At the r²SCANh level, orthorhombic TiTl₂O₃ (Cmcm) shows a magnetic moment of 0.0 μB/atom.
According to r²SCAN, hexagonal Ta₂Hf₃Si₃N (202̄1) (P6₃/mcm) has a surface energy of 2.6 J/m2.
According to r²SCAN, tetragonal Mn₅KGe₃ (I4/mmm) (remark: the magnetic order is undecided) has a magnetic moment of 0.5 μB/atom.
According to r²SCAN+rVV10, tetragonal BiPtRb (I4/mmm) has a mean atomic volume of 40 Å³ per atom.
At the r²SCAN+rVV10 level, trigonal InMgAsTe (P3m1) shows a rigidity modulus of 18 GPa and a Young's modulus of 49 GPa.
According to r²SCAN, cubic Pt₂₆Rh₆C (Pm3̄m) has a volumetric mass density of 19.35 g/cc, an E_coh of 5.69 eV atom⁻¹ and a DOS at the Fermi level of 1.259 per eV per atom.
According to r²SCAN, tetragonal Pt₅ScSi (113) (P4/mmm) has a surface energy of 2.0 J/m2.
According to r²SCAN+rVV10, Nb3F7 (Cmce) has an E_f of -3.0 eV atom⁻¹.
At the HSE06 with spin-orbit coupling where it matters, averaged at 300 K, over all directions level, monoclinic BeZnMg₂Te₄ (Pm) shows a HSE06 mean hole effective mass mh* of 0.63 m₀.
At the r²SCAN+rVV10 level, monoclinic PtPdF₈ (021) (C2) (remark: may be polar) shows a surface energy of 0.5 J/m2.
According to r²SCAN, wurtzite-derived zinc titanium nitride (100) (remark: on (100), N next to Ti, H to N) has an energy barrier for NH₃ dissociation from the molecularly adsorbed state (r²SCAN) of 0.26 eV, a NH₃ dissociation TS energy (r2SCAN) of -1.44 eV and a r2SCAN dissociative adsorption energy of NH₃ (adjacent fragments) of -1.96 eV.
According to r²SCAN, rhombohedral La₂O₃ (lanthanum sesquioxide) (R3̄m) has a B0 of 117 GPa. Experiment gives La2O3 (P-3m1) a bulk modulus of 113 GPa (powder, high-pressure equation of state).
According to GGA-PBEsol, hexagonal TaN (tantalum(III) nitride) (P6₃/mmc) has a volumetric mass density of 15.51 g/cc, an energy relative to competing phases of 93 meV per atom and a DOS at the Fermi level of 0.17 per eV per atom. In the lab, TaN (ε, hexagonal, P-62m) shows a density of 14.3 g/cm³.
At the r²SCAN level, tetragonal AlGa₄BeIr₆ (P4mm) shows a volumetric mass density of 15.30 g/cc, an energy relative to competing phases of 2 meV per atom, an E_coh of 5.71 eV atom⁻¹ and a DOS at the Fermi level of 0.12 per eV per atom.
At the a search for surface states (r²SCAN) level, rhombohedral Ba₃(AsO₄)₂ (tribarium diarsenate) (R3̄m) shows a calculated energy by which filled surface states extend into the bandgap of 0.00 eV.
According to r²SCAN+rVV10, the (0001) surface of α-PtO2 (P-3m1) has an ionisation energy of 7.2 eV.
According to r²SCAN, trigonal Ti₈Na₃N₁₂ (P3̄m1) has a B0 of 144 GPa.
At the r²SCAN+U level, monoclinic Ni₅Mg₃Bi₁₄As₂O₄₈ (P2) shows an E_f of -1.2 eV atom⁻¹.
At the r²SCAN+rVV10 level, cubic ordered Hg₀.₅Cd₀.₅In₂Se₄ (F4̄3m) shows an E_f of -0.6 eV atom⁻¹.
At the r²SCAN level, orthorhombic GaPtTb (Pnma) shows an E_f of -1.2 eV atom⁻¹.
At the r²SCAN+rVV10 level, orthorhombic TaSe₅ (Cmcm) shows a γ (most stable face and termination) of 0.15 J/m2 and a work function Φ for the most stable facet and termination of 4.38 eV.
At the r²SCAN+rVV10 level, tetragonal ordered CsI₀.₁Cl₀.₉ (P4/mmm) shows a calculated direct gap Eg^dir of 4.22 eV.
At the r²SCAN+rVV10 level, orthorhombic BSI (Pca2₁) shows a magnetic moment of 0.0 μB/atom.
According to HSE06, tetragonal BiLuO₄ (P4/nbm) has a calculated direct gap Eg^dir of 2.18 eV and a calculated band-gap energy (incl. SOC) of 2.16 eV.
At the r²SCAN level, Sc8C5F3 (P-4m2) shows a mean atomic volume of 13 Å³ per atom.
At the r²SCAN level, tetragonal Cd₂Pd₅Y (I4/mmm) shows a volumetric mass density of 10.24 g/cc, an energy relative to competing phases of 36 meV per atom, an E_coh of 3.98 eV atom⁻¹ and a DOS at the Fermi level of 0.35 per eV per atom.
According to r²SCAN, trigonal Co₈Fe (0001) (P3̄1m) (slab: large) has an O adsorption energy (r2SCAN) of -0.39 eV.
According to r²SCAN, tetragonal Pd₃Zr (I4/mmm) has an E_f of -0.8 eV atom⁻¹. When Pd3Zr (P63/mmc) is measured, the formation enthalpy is -337.6 kJ/mol (powder, direct synthesis calorimetry).
At the r²SCAN level, Ni3IrAs4Se4 (P1) shows an E_f of -0.4 eV atom⁻¹.
According to r²SCAN+rVV10, tetragonal Cd₂GeTe₄ (100) (P4̄2m) has a surface energy of 0.4 J/m2.
According to r²SCAN, trigonal Zr₂Tb₄N₅ (011̄3) (P3m1) has a surface energy of 1.3 J/m2.
According to r²SCAN, hexagonal AcB₆ (P6̄m2) has a rigidity modulus of 65 GPa and a Young's modulus of 165 GPa.